Computed values

monoclinic BaThTe₄ [P2₁]; r2SCAN+rVV10; cell volume per atom 33.6 Å3/atom
hexagonal BaTiS3 [P63/mmc]; r²SCAN; cell volume per atom 23.3 Å3/atom [measured: volume 22.92 Å³/atom (diffraction)]